First-principles data

According to DFT-r2SCAN, Rh₃Nb (#221) has a cell length a of 3.866 Å. In experiments on Rh3Nb (Pm-3m), a = 3.857 Å (diffraction).
According to DFT-PBEsol, Rh₃LiNa₂S₆ (#148) (remark: doubtful) has a low-frequency dielectric constant of 17.3.
According to DFT-r2SCAN, the (101) surface of Y5RuIr4 (P4/mmm) (13.3 Å film) (remark: doubtful) has a N(E) within ~0.2 eV of E_F of 0.519 states/eV per atom.
According to DFT-r2SCAN, O substituting for B (next to 5 B and 1 C) in B13C2 (R-3m) (1 in 52) has a cell length a of 5.639 Å, a lattice parameter c of 12.25 Å, a ⟨d⟩ from the doped site to its 6 NNs of 1.898 Å and a relative change in mean atomic volume of 0.606 %.
At the PBEsol+DMFT level, ZrTi₂CrN₄ (#123) shows a maximum PM-phase persistent d-shell moment of 2.958 μB and a largest instantaneous d-shell magnetic moment of 3.268 μB.
At the DFT-HSE06 level, the V_O× defect in CoCNO₂H₅Cl₂ (#15) (cell size N_atoms = 48) shows a total magnetic moment per cell of 10 μB and a maximum local spin moment of 2.673 μB.
According to OFR2, AlSr (#194) (remark: doubtful: it includes the strain energy of another functional's geometry) has a formation enthalpy of -0.24 eV atom⁻¹.
According to MACE-MPA-0 (machine-learned potential), a RhNb(010) slab (#11) (11.4 Å thick film) has a specific surface energy of 2.05 J/m².
According to SG4, Ti₃CN₂ (#11) has a N(E) within ~0.4 eV of E_F of 0.357 states/eV per atom.
At the MACE-MPA-0 (machine-learned potential) level, the Ni_Al× defect in AlNi₃Co₃Nb (#38) (32-atom supercell, referenced to the pure elements) shows a defect formation enthalpy ΔH_f of 1.66 eV.
At the r2SCAN+D3(BJ)-ATM+SOC level, a W₂P₃(001) slab (#12) (7.6 Å thick film) shows a specific surface energy of 2.11 J/m².
According to DFT-HSE06, the Bi_As defect in Mn₂CaAs₂ (#164) (1 in every 12 substituted) has a theoretical largest energy gap near the Fermi level of 0.935 eV, a theoretical occupied-unoccupied gap of 0.935 eV, a total magnetic moment per cell of 0.000 μB and a maximum local spin moment of 4.492 μB.
According to PET-OMAD-S+D3(BJ) (machine-learned potential), the Si_Pb defect in β-lead dioxide (1 in every 8 substituted) (remark: doubtful) has a substitution energy E_sub of -4.44 eV.
At the DFT-PBEsol level, As substituting for S (site 7 of 10) in Ta3S5 (P1) (1 in 20) shows a substitution energy E_sub of 2.14 eV.
According to DFT-HSE06, the V_Ga× defect in GaPdF₆ (#2) (32-atom supercell, referenced to the pure elements) (remark: doubtful: it includes the strain energy of another functional's geometry) has a defect formation enthalpy ΔH_f of 7.65 eV.
According to DFT-r2SCAN, Zr substituting for Hf (10-fold site) in Hf4Ni3P8 (P-4m2) (25% Zr) has a cell length a of 3.577 Å, a lattice parameter c of 17.42 Å, a ⟨d⟩ from the doped site to its 10 NNs of 2.763 Å and a relative change in mean atomic volume of 0.581 %.
According to SevenNet-l3i5 (machine-learned potential), the V_Te× defect (site 4 of 7) in Zn₆CdTe₇ (#160) (42-atom supercell, referenced to the pure elements) has a defect formation enthalpy ΔH_f of 2.74 eV.
According to mBEEF, the V_Zn× defect (site 1 of 6) in ZnO (zinc oxide) (#156) (cell size N_atoms = 36) (remark: doubtful: the moment doesn't fit the electron count, so bands are partly filled on this k-mesh) has a total magnetic moment per cell of 1.742 μB and a maximum local spin moment of 0.335 μB.
According to DFT-r2SCAN, the Hg_Al defect (next to 2 P and 2 Sb) in Al₃P₂Sb (#119) (1 in every 15 substituted) has a substitution energy E_sub of 1.57 eV.
At the DFT-PBEsol level, CrRu3 (P-6m2) shows a N(E) within ~0.4 eV of E_F of 1.031 states/eV per atom.
According to DFT-PBEsol, a Cu₆Ag(112̄0) slab (#148) (3.4 Å thick film) has a N(E) within ~0.2 eV of E_F of 0.310 states/eV per atom.
According to DFT-r2SCAN, Al₆BeP₂As₅ (#5) (close dopant pair) (remark: doubtful: the cell, or its vacuum, may be too small for this result) has an E(pair) − E(isolated defects) of 0.048 eV.
At the r2SCAN+SOC level, a PdZr₆Se₂(101̄0) slab (#189) (6.4 Å thick film) (remark: doubtful: it includes the strain energy of another functional's geometry) shows a specific surface energy of 1.32 J/m².
At the DFT-r2SCAN level, a (101̄0) surface slab of InNi₂Mg (thickness: approx. 11 Å, indexing: ordered cell, substitution: Al for outermost In) shows a workfunction of 4.44 eV.